## SnSi3O8 [P3], at 1.5 GPa
DFT-PBEsol results
volume: 16.8 Å³ per atom

## InAlN2 [P3m1], biaxially strained by -1.5% in the (0001) plane
SevenNet-0 (machine-learned potential) results
volume: 13.0 Å³ per atom

## dibismuth tetroxide [P42/mnm], uniaxial [001] strain of +3.6%
PET-OMat-S (machine-learned potential) results
volume: 16.1 Å³ per atom
experiment: unstrained BiO2 (P21/m): volume 23.80 Å³/atom (298 K, diffraction)

## hafnium germanate [P2/c]
SevenNet-l3i5+D3(BJ) (machine-learned potential) results
volume: 12.2 Å³ per atom
experiment: HfGeO4 (I41/a): volume 10.34 Å³/atom (diffraction)

## Sr2PbHfO6 [P4/mmm], pressure: 8 GPa
MACE-MPA-0 (machine-learned potential) results
volume: 14.1 Å³ per atom

## Ga2SeS [P-6m2]
DFT (LDA) results
volume: 22.2 Å³ per atom

## LiLaPbP2 [Pmmm], uniaxial [100] strain of +1.5%
DFT-PBE results
volume: 22.4 Å³ per atom

## Pt3Ag [Cmmm], uniaxial [001] strain of -1%
DFT-PBEsol results
volume: 15.2 Å³ per atom
experiment: unstrained Pt3Ag (Pm-3m): volume 14.83 Å³/atom (diffraction)

## beta-cristobalite-type germanium(IV) oxide [I-42d]
DFT-PBEsol results
volume: 16.1 Å³ per atom
experiment: GeO2 (P42/mnm): volume 9.26 Å³/atom (diffraction)

## Mo3Re7 [P3m1], at 2.5 GPa
SevenNet-l3i5 (machine-learned potential) results
volume: 15.4 Å³ per atom

## CaMnBi2 [I-4m2], +3% uniaxial strain along [100]
DFT-PBEsol results
volume: 26.3 Å³ per atom
experiment: unstrained CaMnBi2 (P4/nmm): volume 28.05 Å³/atom (diffraction)

## rhombohedral chromic bromide
r2SCAN+rVV10 results
volume: 26.5 Å³ per atom
experiment: volume 25.74 Å³/atom (diffraction)

## Sr2CoVO6 [P4/mmm], pressure: 4 GPa
MACE-MPA-0 (machine-learned potential) results
volume: 11.5 Å³ per atom

## HgPNI2 [Amm2], pressure: 4 GPa
optB88-vdW results
volume: 26.7 Å³ per atom

## MgCd [Pm-3m]
MACE-MPA-0 (machine-learned potential) results
volume: 21.4 Å³ per atom
experiment: MgCd (Pmma): volume 21.31 Å³/atom (diffraction)

## NbN [Fm-3m]
DFT-PBEsol results
volume: 10.5 Å³ per atom
experiment: volume 10.57 Å³/atom (diffraction)

## Zr2SnGeO8 [I-42m]
MACE-MPA-0 (machine-learned potential) results
volume: 11.3 Å³ per atom

## Cs3LiGe4 [Pnma]
PET-OMat-S+D3(BJ) (machine-learned potential) results
volume: 34.4 Å³ per atom

## TaSbO5 [I4mm]
PET-OMAD-S (machine-learned potential) results
volume: 18.5 Å³ per atom

## AuZn3 [Pm-3m]
PET-OMAD-S (machine-learned potential) results
volume: 14.5 Å³ per atom
experiment: AuZn3 (Pm-3n): volume 15.43 Å³/atom (diffraction)

## MoAg [Cmmm], biaxially strained by -0.8% in the (001) plane
DFT-PBEsol results
volume: 15.6 Å³ per atom

## NaPb3 [P4/mmm]
DFT-PBEsol results
volume: 28.5 Å³ per atom
experiment: NaPb3 (Pm-3m): volume 28.93 Å³/atom (diffraction)

## SiC [R-3m]
GFN1-xTB (tight binding) results
volume: 12.2 Å³ per atom
experiment: SiC (R3m): volume 10.35 Å³/atom (diffraction)

## NiFe [C2/m]
DFT-PBE results
volume: 11.4 Å³ per atom
experiment: NiFe (P4/mmm): volume 11.49 Å³/atom (diffraction)

## LaZn3Si2 [P6/mmm]
DFT-PBE results
volume: 18.6 Å³ per atom

## LuInGaAlO6 [Cm], uniaxial [010] strain of +1.2%
DFT-PBE results
volume: 12.0 Å³ per atom

## GaAl7P8 [Pm], +2% uniaxial strain along [010]
PET-MAD-S 1.6 (machine-learned potential) results
volume: 20.8 Å³ per atom

## HfTi2O6 [C2]
PET-OMat-S (machine-learned potential) results
volume: 21.4 Å³ per atom

## Li2TaNbO6 [R3], -1% uniaxial strain along [0001]
DFT-PBE results
volume: 10.9 Å³ per atom

## Ta2W2Se7Te [P1], uniaxial [001] strain of +1.6%
r2SCAN+D3(BJ) results
volume: 22.1 Å³ per atom

## TaVN2 [P-6m2]
DFT-PBEsol results
volume: 9.6 Å³ per atom

## GeSi2N4 [P21/m], uniaxial [001] strain of +1%
SevenNet-0 (machine-learned potential) results
volume: 11.3 Å³ per atom